KGeP (P63mc) by HSE06 -> calculated least direct gap 1.62 eV
BaSrPI (R3m) by r2SCAN -> electronic permittivity by r2SCAN 5.17
β-Sn (I41/amd), no spin by r2SCAN -> density 7.15 g/cm³, cohesive energy 3.13 eV/atom, states at Fermi level 0.44 per eV per atom; vs measured: Sn (A5, I41/amd): cohesive energy 70 kcal/mol (latent heat of sublimation); Sn (white tin, I41/amd): density 7.3 g/cm³ (293 K)
AgGa2Cl8 (C2/m) by r2SCAN+rVV10 -> calculated least direct gap 0.70 eV
Mg3Cd2O4(OH)2 (P-3m1) by r2SCAN+rVV10 -> barrier to sliding 11.68 meV/Å², barrier to sliding, at the harder gap if there are two 11.68 meV/Å²
Mn2Co3NiGe2 (I-42d) by r2SCAN -> lead of parallel spins over the best other order 187 meV per magnetic atom
BaFeAlTe4 (Imm2) by r2SCAN -> formation energy -0.69 eV/atom
FeMoO4Cl (P4/nmm) by r2SCAN -> density 3.53 g/cm³, energy above competing phases -12 meV/atom, cohesive energy 5.08 eV/atom
Tl2CuFeF6 (Fm-3m) by r2SCAN+rVV10 -> net magnetic moment 0.50 μB/atom
MgCrO4 (P3121) by PBE -> formation energy -2.12 eV/atom; vs measured: MgCrO4 (phase not stated): formation enthalpy -321.1 kcal/mol, or -2.321 eV/atom (298 K)
Li5CuN2 (P6/mmm) by HSE06 -> volume 10.7 Å³/atom
CoPS (Pmn21) by HSE06 -> calculated band gap 1.17 eV; vs measured: CoPS (pyrite-type derivative, tetragonal): band gap 0.4 eV (298 K)
PrIrPtB (P3212), no spin by PBE -> volume 17.2 Å³/atom
Th2FeSb2 (Pn-3m) by r2SCAN -> largest atomic moment 2.20 μB, magnetisation 0.00 T, size of the spin polarisation at Fermi level 0.0 %, lead of parallel spins over the best other order -108 meV per magnetic atom
CuCo2InTe4 (I-42m) by r2SCAN+rVV10 -> density 6.06 g/cm³, energy above competing phases 85 meV/atom, cohesive energy 3.50 eV/atom
BaRh3PbP2 (R-3m) by r2SCAN -> formation energy -0.49 eV/atom
TlAg3S2 (P-3m1) by PBE -> density 5.79 g/cm³, energy above competing phases 22 meV/atom, cohesive energy 2.76 eV/atom
YCo3B2 (P6/mmm) by r2SCAN -> bulk modulus 210 GPa
IrTeCl (P-3m1) by r2SCAN+rVV10 -> volume 23.6 Å³/atom
In2IBr (Amm2) by r2SCAN+rVV10 -> formation energy -0.62 eV/atom
P2S2 (P21/m) by r2SCAN+D4 -> volume 24.4 Å³/atom; vs measured: P2S2 (C2/c): volume 23.57 Å³/atom (diffraction)
Cu2NiSiO5 (C2/m) by r2SCAN+U -> calculated least direct gap 0.91 eV
Ba3Si2O7 (C2) by HSE06 -> calculated least direct gap 6.15 eV, density 5.02 g/cm³
In3SbSeS2 (P3m1) by r2SCAN+rVV10 -> formation energy -0.56 eV/atom
CoNi3Ge3Sb (Pm) by r2SCAN -> calculated band gap 0.00 eV
Ag3Cu3Mn2O10 (P-1) by r2SCAN+U -> largest atomic moment 2.66 μB, magnetisation 0.00 T, lead of parallel spins over the best other order -38 meV per magnetic atom
MnFeS2 (P-4m2) by r2SCAN -> density 3.61 g/cm³, energy above competing phases 32 meV/atom, cohesive energy 4.25 eV/atom
Rb2CoI4 (P21/m) by r2SCAN -> density 3.96 g/cm³, energy above competing phases -46 meV/atom, cohesive energy 2.75 eV/atom; vs measured: density 4.02 g/cm³ (Sr2GeS4 type, single crystal, measured density)
CuCrP2Se6 (C2) by r2SCAN+rVV10 (remark: the magnetic order is undecided) -> largest atomic moment 2.92 μB, magnetisation 0.16 T, lead of parallel spins over the best other order 0.0 meV per magnetic atom
V5O11 (P-1) by r2SCAN -> largest atomic moment 1.34 μB, magnetisation 0.17 T, lead of parallel spins over the best other order 3 meV per magnetic atom
Cs2MgMnF6 (P4/mmm), element: Mn by r2SCAN+U+V (U and V by linear response) -> band gap by r2SCAN+U+V 6.42 eV
SrRhO3 (Pm-3m) by r2SCAN -> largest atomic moment 0.71 μB, magnetisation 0.25 T, size of the spin polarisation at Fermi level 84 %, lead of parallel spins over the best other order 16 meV per magnetic atom